crystal & space group & system & measured & functional & remark & result \\
\hline
Al6P2AsSb3 & P3m1 & -3% biaxial strain in the (11-20) plane & - & r²SCAN+D3(BJ) & - & cell volume per atom 24 Å^3/atom \\
O$_8$SeTe$_3$ & Ama2 & - & - & MACE-MPA-0+D3(BJ) (machine-learned potential) & doubtful: the cell and its end members may not have kept one structure & mixing energy relative to SeO$_2$ and TeO$_2$ in the P42/mbc structure 1.929 meV atom⁻¹ \\
NTiZr$_2$ & P6$_3$/mmc & - & - & PET-OMAD-S (machine-learned potential) & - & elastic stiffness coefficient c$_{44}$ 46.62 GPa; ν (Hill average) 0.283; longitudinal sound velocity v$_l$ (polycrystalline) 5.819 km s⁻¹; polycrystalline transverse sound velocity 3.203 km s⁻¹; Debye characteristic temperature from elastic data 418.7 K \\
CaGa$_2$Se$_2$Te$_2$ & Cccm & - & - & HSE06 hybrid DFT & - & theoretical E$_{gap}$ 1.8 eV \\
AlAuHf & F$\bar{4}$3m & - & - & LAK & - & m$_h$* (harmonic average over directions) 0.836 m0 \\
Cd$_4$Hg$_2$S$_3$Se$_2$Te & Cm & - & - & r2SCAN meta-GGA & without LO-TO splitting & highest-frequency Γ mode without LO–TO splitting 278 1/cm \\
Mg2ZnCdTe4 & I-4 & - & - & MACE-MPA-0 (machine-learned potential) & - & elastic stiffness coefficient c$_{44}$ 19.57 GPa; ν (Hill average) 0.333; longitudinal sound velocity v$_l$ (polycrystalline) 3.468 km s⁻¹; polycrystalline transverse sound velocity 1.735 km s⁻¹; Debye characteristic temperature from elastic data 179.1 K \\
In$_5$Mg$_3$Ni$_4$ & P$\bar{4}$3m & - & - & DFT-LDA & - & cell volume per atom 18 Å^3/atom \\
Ge$_6$PbSi & I$\bar{4}$ & (001) in-plane biaxial strain of +1% & - & DFT (PBEsol) & - & DOS within ~0.2 eV of E$_F$ 0.036 states/eV per atom; ΔE vs. the undeformed cell 1.621 meV atom⁻¹; mean biaxial stress (tension positive) 1.029 GPa \\
B$_2$NP & P3m1 & pressure: 8 GPa & - & r2SCAN meta-GGA & without LO-TO splitting & highest-frequency Γ mode without LO–TO splitting 1008 1/cm \\
CaPdAlSi2 & I-4m2 & - & - & HSE06 hybrid DFT & without LO-TO splitting & highest-frequency Γ mode without LO–TO splitting 449 1/cm \\
BiO$_4$V & C2 & - & - & r2SCAN meta-GGA & - & theoretical E$_g$^dir 3.203 eV \\
Sr4BaS5 & I4/mmm & on the lattice of Sr4PbS5 & - & r2SCAN meta-GGA & - & static dielectric constant 10 \\
InMgPt$_2$ & Cmcm & - & - & HISS & - & theoretical E$_{gap}$ 0.0 eV \\
Al$_4$As$_2$NP & P$\bar{4}$2m & - & - & MS2 & - & theoretical E$_{gap}$ 0.2 eV \\
ordered Hg$_{0.75}$Zn$_{0.25}$Te & R3m & - & - & SevenNet-0 (machine-learned potential) & - & ΔH$_f$ -0.3 eV atom⁻¹ \\
C15 Co$_2$Nb & - & +3% axial strain in the [111] direction & unstrained Co2Nb (Fd-3m): volume 12.95 Å³/atom (diffraction) & r²SCAN-L & - & cell volume per atom 13 Å^3/atom \\
HfSiTi & P$\bar{6}$2m & - & - & PET-OMat-S (machine-learned potential) & - & cell volume per atom 17 Å^3/atom \\
Ba$_2$GeS$_2$Se$_2$ & P2$_1$/m & - & - & r2SCAN meta-GGA & - & conduction-band effective mass 0.53 m0 \\
BrCl$_2$Na & R$\bar{3}$m & - & - & DFT-LDA & doubtful: the cell is unstable against strain in DFT & elastic stiffness coefficient c$_{11}$ 23.16 GPa; elastic stiffness coefficient c$_{12}$ 35.10 GPa; elastic stiffness coefficient c$_{13}$ 15.05 GPa; elastic stiffness coefficient c$_{33}$ 26.57 GPa; elastic stiffness coefficient c$_{44}$ 12.71 GPa \\
Sb4O2S2TeSe & Cm & - & - & HSE06+D3(BJ) & - & conduction-band effective mass 0.21 m0 \\
Al$_4$As$_4$GaN & Imm2 & pressure: 6 GPa & - & r2SCAN meta-GGA & - & cell volume per atom 19 Å^3/atom \\
As$_3$Ga$_2$In$_5$P$_4$ & R3m & - & - & PET-MAD-S 1.6 (machine-learned potential) & - & B$_0$ 63 GPa \\
CuScSn & P6$_3$mc & - & - & DFT (PBEsol) & - & cell volume per atom 19 Å^3/atom \\
P$_2$SbSeY$_4$ & P2/m & cell parameters taken from Y$_4$AsP$_2$Se & - & DFT (PBEsol) & without LO-TO splitting & highest-frequency Γ mode without LO–TO splitting 319 1/cm \\
MgSnAsP & I212121 & on the lattice of MgGeAsP & - & r2SCAN meta-GGA & - & static dielectric constant 11 \\
CsKNb$_2$O$_6$ & R3m & - & - & ωB97X & - & cell volume per atom 15 Å^3/atom \\
AuI & C2/m & - & - & PBEsol+D3(BJ)-ATM & - & theoretical E$_{gap}$ 0.7 eV \\
AgCl$_4$Li$_3$ & I$\bar{4}$2m & - & - & r2SCAN meta-GGA & - & conduction-band effective mass 0.49 m0 \\
Ga$_2$LaPd$_2$Sc & P$\bar{3}$m1 & - & - & DFT (PBEsol) & without LO-TO splitting & highest-frequency Γ mode without LO–TO splitting 229 1/cm \\
GeSe$_3$Sn & P2$_1$/c & - & - & evGW0@PBEsol & - & theoretical E$_{gap}$ 1.6 eV \\
SiGe & C2/m & - & - & DFT (PBEsol) & - & cell volume per atom 21 Å^3/atom \\